DFT results

DFT-LDA run on plutonium disilicide (P6/mmm, hexagonal) (remark: not the ground state) finished: mean atomic volume = 17.3 Å³ per atom [experiment: PuSi2 (I41/amd): volume = 17.99 Å³/atom (diffraction)]